- SrCrNiP₂ (I4̄m2, no. 119), (100) surface, 3.8 Å film: DFT-LDA (remark: doubtful: it includes the strain energy of another functional's geometry) specific surface energy 1.59 J/m^2
- Sc₅Co₄Pd (P4/mmm, no. 123): r²SCAN density of states within about 0.2 eV of the Fermi energy 0.578 states/eV per atom
- YPt₂Si (Pnma, no. 62), (100) surface, 7.3 Å film: r2SCAN+SOC electron work function 4.89 eV
- Y₂Cu₂Ga (C2/c, no. 15), (100) surface, 9.1 Å film: HSE density of states within about 0.2 eV of the Fermi energy 0.668 states/eV per atom
- Cs3ClBr2 (P-3m1), (10-10) surface, 4.3 Å film: PBEsol+D3(BJ) theoretical electronic band gap 4.04 eV
- Zr₃RuO, (110)-oriented film, about 9 Å thick (on the ordered crystal's own axes), with Ti for the outermost Zr: HSE theoretical electronic band gap 0.00 eV
- Sc₂SbSe (R3̄m, no. 166): GGA-PBEsol V/N 22.0 Å³/atom
- Li₂ReI₆ (P3̄1m, no. 162): rVV10 (remark: not the ground state) V/N 32.8 Å³/atom
- FeRhPd (P4/nmm), (110) surface, 5.7 Å film: GGA-PBEsol avg. NN distance rNN 2.520 Å, geometric slab thickness excluding atomic radii 3.922 Å, shortest interatomic contact 2.457 Å
- GaTaO₄ (I4₁md, no. 109), (110) surface, 11.6 Å film: HLE16 IP 9.64 eV
- Pd₄Cu₃Sn₂ (C2/m, no. 12): HSEsol theoretical electronic band gap 0.00 eV
- CaMgPt₂Al (I4̄m2, no. 119), (100) surface, 6.1 Å film: r²SCAN (remark: doubtful) density of states within about 0.2 eV of the Fermi energy 0.304 states/eV per atom
- In₃GaN₂As₂ (Cmm2, no. 35), neutral As-on-N antisite defect, 32-atom cell: GGA-PBEsol density of states within about 0.4 eV of the Fermi energy 0.149 states/eV per atom
- ilmenite CdSnO₃ (R3̄, no. 148), Cd-site P, 1 in 8: MS-PBEl theoretical energy gap between occupied and unoccupied states 0.000 eV
- CdNbVO₆ (Amm2, no. 38): GGA-PBEsol (remark: doubtful) effective mass of electrons 2.13 m₀
- NbMoN (P3m1, no. 156): MS0 (remark: doubtful: it includes the strain energy of another functional's geometry) enthalpy of formation -0.39 eV/atom
- BaCoSi₂, (100)-oriented film, about 10 Å thick (on the ordered crystal's own axes), with Sr for the outermost Ba: GGA-PBEsol density of states within about 0.2 eV of the Fermi energy 0.789 states/eV per atom
- Y₃Zn₂Ga (P4/mmm, no. 123): GGA-PBEsol (remark: without LO-TO splitting) highest Γ-point phonon frequency 158 cm^-1
- NaNiO2 (P21/c): r²SCAN magnetic moment per atom 0.25 μB per atom
- Zn₂OS (I4̄2d, no. 122): SevenNet-0 (machine-learned potential) wavenumber of the lowest-lying optical phonon at the Brillouin zone centre (negative if imaginary) 95.33 cm^-1
- La₂ScFeO₆ (P1̄, no. 2), neutral O self-interstitial, 30-atom cell: HISS (remark: not the ground state; doubtful) theoretical widest gap in the density of states around EF 4.368 eV
- Y₂Pd₅Cu₅ (Pmmm, no. 47), Y-site Zr (18-fold site), 1 in 4: optB88-vdW density of states within about 0.4 eV of the Fermi energy 0.391 states/eV per atom
- Mg2PN3 (Cmc21), Co substituting for P, 8.33% Co: OFR2 (remark: doubtful) theoretical widest gap in the density of states around EF 2.075 eV; vs observed: undoped Mg2PN3 (Cmc21): band gap = 5.0 eV (powder, diffuse reflectance)
- YCuF₆ (R3̄, no. 148), Cu-site Cd, 1 in 4: HISS (remark: doubtful: it relaxed to a cell whose proportions differ from the given one's by over 8%) theoretical widest gap in the density of states around EF 4.752 eV, theoretical energy gap between occupied and unoccupied states 0.000 eV, total magnetization of the cell 7 μB, largest atomic spin magnetic moment 1.414 μB
- Ca8Y (I4/mmm): r²SCAN V/N 41.8 Å³/atom
- Pd₄Ag (Immm, no. 71), (001) surface, 13.8 Å film: GGA-PBEsol electron work function 5.07 eV
- Ti₃Ru₂Pt (P4/mmm, no. 123): HSE (remark: doubtful: it includes the strain energy of another functional's geometry) enthalpy of formation -0.93 eV/atom
- RuCo₃Ni₃ (R3m, no. 160): SevenNet-0 (machine-learned potential) G_VRH 64.50 GPa, Young's modulus E in the Hill approximation 176.9 GPa, C11 355.1 GPa, C12 211.1 GPa, C13 146.5 GPa, C33 346.4 GPa
- Ga4Al2N5P (Cm), neutral N vacancy (site 3 of 5), 36-atom cell, from the pure elements: r2SCAN+D4 formation enthalpy 4.44 eV
- V2Ru3Ge2 (R3m), (11-20) surface, 4.1 Å film: r2SCAN+SOC electron work function 4.48 eV
- rock-salt PuSb, (001) surface, 9.2 Å film: mTASK magnetic moment per atom 2.52 μB per atom
- Ag₄Cu, (0001)-oriented film, about 11 Å thick ({111} on the underlying cubic axes), with Au for the outermost Ag: GGA-PBEsol (remark: doubtful) electron work function 5.07 eV